Benchmark for C6H12 (P21/c)

Volume. Calculations give 7.58 Å³/atom with HSE06+D3, 7.37 Å³/atom with rVV10, 7.596 Å³/atom with PET-OMat-S+D3(BJ) (machine-learned potential) and 7.405 Å³/atom with r²SCAN+D3(BJ). Experiment gives 8.02 Å³/atom (110 K, diffraction).